DFT results

| compound | space group | case | theory | remark | result | measured |
|---|---|---|---|---|---|---|
| Mg₂CoSn | P6₃/mmc | +2% [112̄0] uniaxial strain | GGA-PBEsol | - | lowest zone-center optical phonon frequency (negative if imaginary) 79.27 1/cm | - |
| ZnCd₂Se₃ | P3m1 | -2% [0001] uniaxial strain | HSE | - | lowest zone-center optical phonon frequency (negative if imaginary) 23.91 1/cm | - |
| Ge₅SnS₅Te | P3m1 | biaxial ε∥ = -1.2%, (0001) plane | rVV10 | - | lowest zone-center optical phonon frequency (negative if imaginary) 21.25 1/cm | - |
| Sr₂Y₂NaAgSe₆ | Amm2 | - | MACE-MPA-0 (machine-learned potential) | - | lowest zone-center optical phonon frequency (negative if imaginary) 29.48 1/cm | - |
| PdSn₂ | Fm3̄m | -1.5% [001] uniaxial strain | GGA-PBEsol | - | lowest zone-center optical phonon frequency (negative if imaginary) 127.8 1/cm | - |
| alpha-PbO2-type GeO₂ | Pbcn | biaxial ε∥ = +1.5%, (001) plane | r²SCAN | - | lowest zone-center optical phonon frequency (negative if imaginary) 191.2 1/cm; mean clamped-ion dielectric constant 4.178; isotropically averaged refractive index n(λ → ∞) 2.044 | unstrained GeO2 (P42/mnm): electronic permittivity = 4.1 (in the basal plane); unstrained GeO2 (quartz, P3121): refractive index = 1.735 |
| Y₄OS₃ | Cmmm | - | GGA-PBEsol | - | lowest zone-center optical phonon frequency (negative if imaginary) 102.6 1/cm; electron-phonon coupling strength λ 0.592; electron MFP at 300 K 3.978 nm | - |
| Ta2VSi2Ge | Cmmm | - | GGA-PBEsol | - | lowest zone-center optical phonon frequency (negative if imaginary) -97.20 1/cm | - |
| Hf₃Fe₂Ni | P4/mmm | +1% [100] uniaxial strain | MACE-MPA-0 (machine-learned potential) | - | lowest zone-center optical phonon frequency (negative if imaginary) 56.23 1/cm | - |
| InAl₄P₃As₂ | Imm2 | - | GGA-PBEsol | - | lowest zone-center optical phonon frequency (negative if imaginary) 65.11 1/cm; mean clamped-ion dielectric constant 9.267; isotropically averaged refractive index n(λ → ∞) 3.044 | - |
| BaScGeF | P4/nmm | at the lattice parameters of BaAlGeF | SevenNet-0 (machine-learned potential) | - | lowest zone-center optical phonon frequency (negative if imaginary) 73.39 1/cm | - |
| Pb₄SnTe₅ | R3̄m | (0001) in-plane biaxial strain of -3%, no out-of-plane cell relaxation | GFN1-xTB (tight binding) | - | lowest zone-center optical phonon frequency (negative if imaginary) 52.84 1/cm | - |
| Pt₃Al | Fm3̄m | at the lattice parameters of Cu₃Al | GGA-PBEsol | - | lowest zone-center optical phonon frequency (negative if imaginary) 162.0 1/cm | - |
| weberite Sr₂Sb₂O₇ | - | (001) in-plane biaxial strain of -2.4%, no out-of-plane cell relaxation | r²SCAN | - | lowest zone-center optical phonon frequency (negative if imaginary) 63.91 1/cm; mean clamped-ion dielectric constant 3.622; isotropically averaged refractive index n(λ → ∞) 1.903 | - |
| LaCu₂Si₃ | P6/mmm | - | GGA-PBEsol | - | lowest zone-center optical phonon frequency (negative if imaginary) 110.1 1/cm | - |
| Sn5Ge4Si | Imm2 | - | GFN1-xTB (tight binding) | - | lowest zone-center optical phonon frequency (negative if imaginary) 16.77 1/cm | - |
| V₃P | Pm3̄n | - | r²SCAN | - | lowest zone-center optical phonon frequency (negative if imaginary) 225.8 1/cm | - |
| PtPdAg4 | Pmmm | - | r²SCAN | - | lowest zone-center optical phonon frequency (negative if imaginary) 47.90 1/cm | - |
| HfZrTiS6 | Cm | -2.4% uniaxial strain along [010] | PET-OMAD-S+D3(BJ) (machine-learned potential) | - | lowest zone-center optical phonon frequency (negative if imaginary) 62.42 1/cm | - |
| ZrNbBi | I4/mmm | - | r²SCAN | - | lowest zone-center optical phonon frequency (negative if imaginary) 69.61 1/cm | - |
| AgZnAsO4 | I-4 | -0.75% biaxial strain in the (001) plane | GGA-PBEsol | - | lowest zone-center optical phonon frequency (negative if imaginary) 44.05 1/cm; mean clamped-ion dielectric constant 3.944; isotropically averaged refractive index n(λ → ∞) 1.986 | - |
| HfZrNbTe6 | P3m1 | -0.8% biaxial strain in the (0001) plane | rVV10 | - | lowest zone-center optical phonon frequency (negative if imaginary) 20.29 1/cm | - |
| BaMn₂Bi₂ | I4/mmm | at 0.5 GPa | r²SCAN | - | lowest zone-center optical phonon frequency (negative if imaginary) 57.94 1/cm | - |
| HfNb₂ | Cmcm | at the lattice parameters of TiNb₂ | PET-MAD-S 1.6 (machine-learned potential) | - | lowest zone-center optical phonon frequency (negative if imaginary) 68.60 1/cm | - |
| Tl₂O₂ClI | Pmm2 | biaxial ε∥ = +1.2%, (001) plane | rVV10 | - | lowest zone-center optical phonon frequency (negative if imaginary) 25.80 1/cm | - |
| BaCaSe₂ | P6₃/mmc | at the lattice parameters of BaCaS₂ | MACE-MPA-0+D3(BJ) (machine-learned potential) | - | lowest zone-center optical phonon frequency (negative if imaginary) 64.04 1/cm | - |
| CoNiAgIr | Pmm2 | +1% [010] uniaxial strain | r²SCAN | doubtful | lowest zone-center optical phonon frequency (negative if imaginary) 71.83 1/cm | - |
| CdSnPAs | I212121 | - | GGA-PBEsol | - | lowest zone-center optical phonon frequency (negative if imaginary) 47.16 1/cm; Tr(κL)/3 at 300 K 10.89 W/(m·K); average κL at 300 K (isotopically pure) 11.20 W/(m·K) | - |
| SrAlInSnO₆ | R3 | - | GGA-PBEsol | - | lowest zone-center optical phonon frequency (negative if imaginary) 103.1 1/cm; mean clamped-ion dielectric constant 3.491; isotropically averaged refractive index n(λ → ∞) 1.869; birefringence (ne − no) -0.191 | - |
| Y₂PdAg | P4/mmm | - | r²SCAN | - | lowest zone-center optical phonon frequency (negative if imaginary) 81.52 1/cm | - |
| TiNb₂Ru | F4̄3m | at 9 GPa | r²SCAN | - | lowest zone-center optical phonon frequency (negative if imaginary) 199.2 1/cm | - |
| BaPdZn2Si | I4mm | - | PET-OMat-S (machine-learned potential) | - | lowest zone-center optical phonon frequency (negative if imaginary) 82.95 1/cm | - |